optB88-vdW gives Ga2GeSiO7 (Cm) (remark: doubtful) a directionally averaged hole effective mass (harmonic mean) of 2.151 m_0.

PBEsol predicts that GaBN2 (P3m1) (remark: without LO-TO splitting) has a highest-frequency Γ mode without LO–TO splitting of 1050 1/cm.

r2SCAN predicts that Pt3PdGe4 (Pm) has a smallest first-neighbour distance of palladium of 2.487 Å and a maximum first-shell Pd–neighbour separation r_max of 3.003 Å.

PW91 gives L12 MnPd3 (Pm-3m) an atomic volume of 15.1 Å³/atom. In experiments on MnPd3 (I4/mmm), the volume is 14.83 Å³/atom (diffraction).

r2SCAN predicts that BaGeMoO6 (P312) (remark: doubtful: it includes the strain energy of another functional's geometry) has an enthalpy of formation of -2.34 eV per atom.

PBE gives VN (P63mc) (+1.5% biaxial (0001) strain at constant perpendicular cell length) a Fermi-level density of states of 0.535 states/eV per atom, a Fermi velocity averaged over the Fermi surface of 2.183 10⁵ m/s, a strain-induced change in total energy of 6.312 meV per atom and an average in-plane normal stress (+ tensile, − compressive) of 6.127 GPa.

PBEsol predicts that LiPbI3 (Pm-3m) has an atomic volume of 48.0 Å³/atom.

PBEsol predicts that ordered Sn0.5Ge0.5 (P3m1) (-1.2% uniaxial strain parallel to [0001]) has a DOS within ~0.2 eV of EF of 0.111 states/eV per atom and a uniaxial stress (tension positive) of -1.111 GPa.

PBE gives NdLa (R-3m) (+0.75% biaxial strain in the (0001) plane) a unit cell dimension a of 3.709 Å, a lattice constant c of 18.10 Å, a ρ of 6.540 g/cm³, an average distance from each atom to its closest neighbor of 3.699 Å, a smallest first-neighbour distance of lanthanum of 3.699 Å and a maximum first-shell La–neighbour separation r_max of 3.709 Å.

LDA gives PdTaNbSe6 (Cm) (+0.75% isotropic strain within the (001) plane) a DOS within ~0.2 eV of EF of 0.168 states/eV per atom.

PBEsol+U predicts that Pb2SnTiO6 (Fm-3m) (-2.25% biaxial (001) strain at constant perpendicular cell length) has a directionally averaged hole effective mass (harmonic mean) of 0.473 m_0, a strain-induced change in total energy of 18.05 meV per atom and an average in-plane normal stress (+ tensile, − compressive) of -10.71 GPa.

PBEsol+SOC predicts that hcp Au (P63/mmc) (-0.8% biaxial strain in the (11-20) plane) has a calculated VBM–CBM gap of 0.00 eV. Experiment gives unstrained Au (Fm-3m) a band gap of 0 eV (a metal, no gap).

r2SCAN gives ordered Sc0.75In0.25N (C2/m) (ordered C2/m structure with 42% unlike-atom pairs) an atomic volume of 11.7 Å³/atom.

PBE gives rocksalt PbTe (Fm-3m) (-1.5% biaxial (110) strain at constant perpendicular cell length) a calculated VBM–CBM gap of 0.66 eV. As measured, unstrained PbTe (Fm-3m) has a band gap of 0.31 eV (direct).

MEAM (force field) predicts that Mn2FeCo (P4/mmm) (+2% uniaxial strain parallel to [001]) has an atomic volume of 11.7 Å³/atom.

PBE+D3(BJ) predicts that ScB5N6 (R32) (under 1 GPa pressure) has a (V − V0)/V0 of -2.301 %.